Formula, Space group, System, Theory, V/N [Å³ per atom], observed
TaV4, I4/m, -, PET-MAD-S 1.6 (machine-learned potential), 14.6, -
CuAu-ordered Ga2AsP, -, -, r2SCAN+D3(BJ), 21.4, -
dehydroxylated pyrophyllite (Al2Si4O11), P-1, -, r2SCAN+D3(BJ), 12.8, volume 13.06 Å³/atom (diffraction)
In5P2As3, Cm, -, DFT-PBEsol, 27.0, -
Sc2S3 (scandium sesquisulfide), R-3c, -, DFT-PBEsol, 20.6, -
Heusler LiAg2In, -, -, DFT-HSE06, 18.0, volume 17.72 Å³/atom (diffraction)
hexagonal zinc(II) selenide, -, -4.5% isotropic strain within the (10-10) plane, DFT-r2SCAN, 21.6, unstrained ZnSe (P63mc): volume 22.39 Å³/atom (diffraction)
LuWN3, Pm, -, DFT-PBEsol, 14.4, -